Calculated properties

[r2SCAN meta-GGA] MgO (I4/m): atomic volume = 14.0 Å³ per atom; vs expt.: MgO (Fm-3m): volume = 9.34 Å³/atom (296 K, diffraction)